First-principles data

compound  symmetry  case  expt.  method  remark  volume [Å³/atom]
Mg2Zn3Se5  R3m  -  -  PET-MAD-S 1.6 (machine-learned potential)  -  24
CdGaSbTe  R3m  (0001) in-plane biaxial strain of +1.5%  -  SevenNet-0 (machine-learned potential)  -  34
KLaHgBr6  P312  1 GPa  -  SevenNet-0 (machine-learned potential)  -  37
RuNi  P4/nmm  -  -  revTPSS  -  12
Li2CuRh3S6  R-3  -  -  r2SCAN meta-GGA  -  15
orthorhombic tridymite (SiO2)  C2221  (100) in-plane biaxial strain of +1%  unstrained SiO2 (C2221): volume = 15.08 Å³/atom (diffraction)  non-SCC DFTB (tight binding)  -  14
BeHg3S4  I-42m  -  -  HISS  -  22
TlNaCdSnS4  I-4  -  -  MS0  -  27
V6Mo3MnCr2  Cmmm  +1.2% [010] uniaxial strain  -  r²SCAN+rVV10  -  13
MgO  P42/mnm  -  MgO (Fm-3m): volume = 9.33 Å³/atom (diffraction)  PET-MAD-S 1.6 (machine-learned potential)  -  12
K2NiF4-type Ca2SiO4  -  -  Ca2SiO4 (P21/c): volume = 12.32 Å³/atom (diffraction)  BEEF-vdW  -  11
Ti2SiGe3  C2  -  -  DFT (PBEsol)  -  15
Ag3As11  Cm  (001) in-plane biaxial strain of -2%  -  MACE-MPA-0 (machine-learned potential)  -  25
Pb5HgSe6  C2/m  -  -  PET-MAD-S 1.6 (machine-learned potential)  -  29
YZr3Al8  P3m1  -  -  r²SCAN+D3(BJ)  -  18
Pb3Ge5  Amm2  (010) in-plane biaxial strain of +2.25%  -  DFT (PBEsol)  -  30
Zr3Te  Pm-3m  -  -  MACE-MPA-0 (machine-learned potential)  -  21
InS  Pnnm  -  volume = 23.29 Å³/atom (diffraction)  DFT-LDA  doubtful: it relaxed to a cell whose proportions differ from the given one's by over 8%  22
InAl3As4  I-42m  -  -  r2SCAN meta-GGA  doubtful: two programs disagree under PBEsol  24
Ti4Ta4CrMo  P-1  -  -  optPBE-vdW  -  17
LaAgOSe  P4/nmm  -1% [001] uniaxial strain  -  DFT (PBEsol)  -  19
Au2CdSnTe4  I-42m  -  -  PET-OMAD-S (machine-learned potential)  -  33
CdSn  Pm-3m  -  -  HSE06 hybrid DFT  -  25
SnSi7  P-4m2  +1% biaxial strain in the (001) plane  -  r2SCAN meta-GGA  -  22